Calculated properties

formula & symmetry & system & theory & remark & result & measured \\
\hline
NaIn$_{3}$ & Pm$\bar{3}$m & - & WC+SOC & doubtful & mean Fermi velocity 9.925 10⁵ m/s & - \\
Tl$_{3}$Al & P$\bar{6}$m2 & under 2 GPa pressure & DFT-r2SCAN & - & mean Fermi velocity 9.645 10⁵ m/s & - \\
Ru$_{2}$PtNi & P3m1 & ε$_{biax}$ = -1.5% in the (0001) plane & SCAN & - & mean Fermi velocity 3.483 10⁵ m/s; energy relative to the unstrained cell 10.48 meV/atom; mean in-plane stress, positive in tension -8.912 GPa & - \\
Pb$_{3}$Sn & P$\bar{4}$m2 & - & DFT-PBEsol & doubtful & mean Fermi velocity 6.954 10⁵ m/s & - \\
NiGeSe$_{2}$ & P4mm & - & optB86b-vdW & - & mean Fermi velocity 4.308 10⁵ m/s & - \\
ordered Ta$_{0.5}$Nb$_{0.5}$Ru & P4/mmm & ε$_{biax}$ = +3% in the (100) plane & DFT (LDA) & doubtful & mean Fermi velocity 3.668 10⁵ m/s & - \\
B2 CoFe & - & - & revPBE & doubtful & mean Fermi velocity 3.568 10⁵ m/s & - \\
InSn3 & Fm-3m & +0.8% uniaxial strain along [111] & DFT-r2SCAN & doubtful & mean Fermi velocity 10.89 10⁵ m/s & - \\
awaruite (Ni$_{3}$Fe) & - & - & LAK & doubtful & mean Fermi velocity 3.982 10⁵ m/s & - \\
fcc elemental iron & - & - & DFT-PBE & not the ground state & mean Fermi velocity 3.774 10⁵ m/s; spin polarisation near the Fermi level 14.83 %; shear modulus (Hill average) 138.6 GPa; Young's modulus (Hill average) 341.1 GPa; elastic constant C44 181.1 GPa; largest spin moment on one atom 1.030 μB & Young's modulus = 120 GPa (austenite (fcc), 1185 K, dynamic technique), C44 = 77 GPa (γ (fcc), single crystal, 1428 K, adiabatic, approximate), ordered moment = 0.7 μB (γ (fcc), for Fe, approximate, metastable γ-Fe at low temperature); Fe (Im-3m): shear modulus = 81 GPa (industrial pure iron) \\
GeVCSn & R3m & under 8 GPa pressure & rev-vdW-DF2 & - & mean Fermi velocity 5.289 10⁵ m/s & - \\
zirconium(I) bromide & R$\bar{3}$m & - & DFT (LDA) & - & mean Fermi velocity 1.968 10⁵ m/s & - \\
GaAlNBi & Pmm2 & - & WC & doubtful & mean Fermi velocity 7.139 10⁵ m/s & - \\
TaVN$_{2}$ & P4/mmm & - & DFT (LDA) & - & mean Fermi velocity 5.049 10⁵ m/s & - \\
LiIr & P-6m2 & +4.5% shear strain between [0001] and [11-20] & DFT-PBE & doubtful & mean Fermi velocity 4.823 10⁵ m/s & - \\
δ-niobium mononitride & - & - & DFT-PBEsol & - & mean Fermi velocity 9.002 10⁵ m/s; shear modulus (Hill average) 136.8 GPa; Young's modulus (Hill average) 361.2 GPa; energy relative to the P63/mmc structure 151.2 meV/atom; Poisson's ratio (Hill average) 0.321; longitudinal speed of sound in a polycrystal 7.825 km/s & shear modulus = 165 GPa (Voigt average of elastic constants measured by neutron scattering), Young's modulus = 400 GPa (sound velocity), Poisson's ratio = 0.26 (sound velocity); NbN (hexagonal epsilon-NbN, P63/mmc): longitudinal speed of sound = 8.77 km/s (ceramic, 300 K, ultrasonic interferometry) \\
NiW$_{2}$ & Fm$\bar{3}$m & - & DFT-r2SCAN & doubtful & mean Fermi velocity 3.742 10⁵ m/s & - \\
MgAl & R$\bar{3}$m & - & DFT-PBE & doubtful & mean Fermi velocity 12.02 10⁵ m/s & - \\
GaAlNSb & P$\bar{6}$m2 & - & revTPSS & - & mean Fermi velocity 3.181 10⁵ m/s & - \\
BaTiPCl & R3m & - & DFT-PBE & - & mean Fermi velocity 1.554 10⁵ m/s & - \\
Ni$_{2}$NF & P$\bar{4}$m2 & - & DFT-PBEsol & - & mean Fermi velocity 1.702 10⁵ m/s & - \\
fcc copper & - & ε$_{biax}$ = +2% in the (001) plane & DFT-r2SCAN & - & mean Fermi velocity 11.55 10⁵ m/s & - \\
NaAs & P4/mmm & - & DFT-PBEsol & - & mean Fermi velocity 11.15 10⁵ m/s & - \\
YNbCoAu & Amm2 & at 12 GPa & DFT (LDA) & - & mean Fermi velocity 3.367 10⁵ m/s & - \\
titanium(IV) selenide & P$\bar{3}$m1 & at the lattice parameters of SnSe$_{2}$ & DFT (LDA) & - & mean Fermi velocity 2.095 10⁵ m/s & - \\
ZrSiCSn & P3m1 & - & AM05 & doubtful & mean Fermi velocity 2.604 10⁵ m/s & - \\
CoPt & Pm$\bar{3}$m & - & DFT-PBE & doubtful & mean Fermi velocity 2.472 10⁵ m/s & - \\
zirconium mononitride & P6$_{3}$/mmc & -1.5% (0001) biaxial strain, out-of-plane dimension fixed & WC & doubtful & mean Fermi velocity 4.748 10⁵ m/s & - \\
NiZnTe$_{2}$ & R3m & - & DFT (LDA) & - & mean Fermi velocity 5.138 10⁵ m/s & - \\
hcp Co & P63/mmc & -1.6% biaxial strain in the (0001) plane & PW91 & doubtful & mean Fermi velocity 3.364 10⁵ m/s; energy relative to the unstrained cell 8.816 meV/atom & - \\
PdCoO$_{2}$ delafossite & - & - & DFT-PBEsol & - & mean Fermi velocity 4.137 10⁵ m/s & - \\
Sb & Pm-3m & - & rSCAN & - & mean Fermi velocity 16.09 10⁵ m/s & - \\